Computed values

compound & symmetry & system & observed & theory & result \\
\hline
TiHfN2I2 & P2/c, no. 13 & - & - & rev-vdW-DF2 & mass per unit volume 6.28 g/cm3; decomposition energy ΔEd (compound minus competing phases) 33 meV per atom \\
Nb3Te4 & P63/m, no. 176 & (21-30)-oriented surface & - & DFT-r2SCAN & γ_surf 0.6 J m⁻² \\
Fe4B6O13 & I-42m, no. 121 & - & - & r2SCAN+U+rVV10 & maximum on-site magnetic moment 3.32 Bohr magnetons; magnetization 0.00 T; energy change from FM to the most stable non-FM ordering -32 meV per magnetic atom \\
WAlO4 & C2/m, no. 12 & - & - & DFT-HSE06 & calculated minimum direct band gap 2.39 eV \\
stannite-type GaZn2CuS4 & - & - & - & DFT-r2SCAN & shear modulus 37 GPa; E 97 GPa \\
Co3MnNbSi & R3m, no. 160 & (01-15)-oriented surface & - & DFT-r2SCAN & γ_surf 2.5 J m⁻² \\
CuBaSeCl & P4/nmm, no. 129 & - & - & DFT-r2SCAN & volume 25 Å³/atom \\
Ni7Sr14O27 & P3, no. 143 & - & - & DFT-r2SCAN & mass per unit volume 5.45 g/cm3; decomposition energy ΔEd (compound minus competing phases) 4 meV per atom; E_coh 5.07 eV atom⁻¹ \\
LaCs3H6 & Fm-3m, no. 225 & - & - & DFT-HSE06 & volume 29 Å³/atom \\
Ge2TeSe & P63mc, no. 186 & - & - & r2SCAN+rVV10 & mass per unit volume 5.62 g/cm3; decomposition energy ΔEd (compound minus competing phases) 14 meV per atom; E_coh 3.47 eV atom⁻¹ \\
InNi3As & Pbcm, no. 57 & - & - & DFT-r2SCAN & volume 14 Å³/atom \\
PrCoSn2 & P21/m & (101) surface & - & DFT-r2SCAN & molecular NH3 adsorption energy (DFT, r2SCAN) -0.89 eV \\
LaNiO3 & R-3 & - & LaNiO3 (R-3c): volume 11.25 Å³/atom (diffraction) & DFT-r2SCAN & volume 12 Å³/atom \\
Cr2V & I4/mmm, no. 139 & (102)-oriented surface & - & DFT-r2SCAN & γ_surf 2.7 J m⁻² \\
Ta2Co2GaSb & I-42d & (101) surface, no spin & - & r2SCAN+rVV10 & γ_surf 2.8 J m⁻² \\
δ-WO3 & - & - & WO3 (P21/c): bulk modulus 27 GPa & DFT-r2SCAN & bulk modulus K 42 GPa \\